{"formula": "CsN3", "sg": "C2/m", "xc": "r2SCAN", "energy of formation [eV per atom]": -0.18, "lab value": "CsN3 (I4/mcm): formation enthalpy -19.66 kJ/mol (298.15 K, National Bureau of Standards evaluation of thermochemical measurements)"}
{"formula": "rhombohedral CaCu2In", "sg": "R-3m, No. 166", "xc": "r2SCAN", "energy of formation [eV per atom]": -0.21}